Calculated properties

In2Mn2N3Cl3 [P-6m2] by HSE06 -> magnetic moment 0.72 μB per atom
AlSb [F-43m], -3% biaxial strain in the (001) plane by LDA -> average volume per atom 27.9 A^3/atom [experimental value: unstrained AlSb (F-43m): volume = 28.86 Å³/atom (diffraction)]
calcium cadmium molybdenum oxide CaCdMo2O8 [I-4], (100) biaxial strain, ε = -1% by PBEsol -> average volume per atom 12.3 A^3/atom
zirconium titanium molybdenum telluride Zr2TiMoTe8 [P2/m] by rev-vdW-DF2 -> average volume per atom 27.4 A^3/atom
rutile ZnF2, -0.8% uniaxial deformation along [100] by PBEsol -> lowest q = 0 optical phonon frequency ν_opt (minus sign if imaginary) 56.04 cm⁻¹, average ε∞ 2.574, direction-averaged n(0) 1.604 [experimental value: unstrained ZnF2 (rutile, P42/mnm): refractive index = 1.497 (single crystal)]
Mg3SeTe2 [P3m1], (0001) biaxial strain, ε = +0.5% by PBEsol -> εzz (z normal to the (0001) plane) -0.421 %
TiSi3C3Sn [P3m1] by PBEsol -> density of states N(E) averaged over approximately EF ± 0.2 eV 0.360 states/eV per atom, spin polarization near the Fermi level 33.62 %, largest local magnetic moment (spin contribution) 0.168 Bohr magnetons
Co-Ag-Ga compound Co3Ag3Ga2 [Pmmm] by RPBE -> magnetic moment 0.52 μB per atom
h-BN [P63/mmc], -2% uniaxial strain along [11-20] by HSE06@PBE -> theoretical Eg^dir 4.920 eV [experimental value: BN (hexagonal (layered), P63/mmc): smallest direct gap = 6.42 eV (film, 300 K, photocurrent excitation spectroscopy)]
CrSbO4 [Cmcm] by AM05 (remark: not the ground state) -> magnetic moment 0.50 μB per atom
Zr-Co-Cu compound Zr4CoCu [I422] by PBE -> formation energy -0.18 eV per atom
In6Se7 [P21/m] by PET-OMAD-S (machine-learned potential) -> formation energy -0.47 eV per atom
InAgTe2 [P-421m] by PBE (remark: doubtful) -> density of states N(E) averaged over approximately EF ± 0.2 eV 0.274 states/eV per atom
zinc-blende AlP, -0.8% uniaxial deformation along [110] by PBEsol (remark: without LO-TO splitting) -> top zone-centre optical mode 438 cm⁻¹ [experimental value: unstrained AlP (zincblende, F-43m): zone-centre TO phonon = 54.5 meV, or 440 cm⁻¹]
Co-Pd-Pt compound CoPd2Pt [Cm] by MACE-MPA-0 (machine-learned potential) -> average volume per atom 14.6 A^3/atom
VSeTe, 2D sheet, -1% equibiaxial in-plane strain by PBE -> magnetic moment 0.33 μB per atom